{"compound": "rhombohedral Te3Ti2", "space_group": "R-3, no. 148", "system": "+1.5% (10-10) biaxial strain", "method": "DFT-r2SCAN", "density of states within about 0.2 eV of the Fermi energy [states/eV per atom]": 0.719, "strain energy E_s [meV per atom]": 3.870, "avg. in-plane stress (+ = tension) [GPa]": 1.573}
{"compound": "rhombohedral Al3Ga2In2Sb7", "space_group": "R3m, no. 160", "method": "PET-OMat-S (machine-learned potential)", "elastic stiffness constant C44 [GPa]": 20.68, "Poisson's ratio (Voigt–Reuss–Hill average)": 0.271, "Vickers hardness predicted by an empirical model [GPa]": 3.485, "polycrystalline longitudinal elastic wave velocity v_l [km s⁻¹]": 3.896, "transverse wave speed c_T in a polycrystalline solid [km s⁻¹]": 2.184, "θ_D from the mean sound velocity [K]": 228.1}
{"compound": "trigonal C2HfSe2Ti3", "space_group": "P3m1, no. 156", "method": "PET-OMat-S (machine-learned potential)", "bulk modulus B [GPa]": 155}
{"compound": "orthorhombic In2O12W3", "method": "DFT-HSE06", "volume [Å³ per atom]": 19.1, "measured": "volume 18.38 Å³/atom (diffraction)"}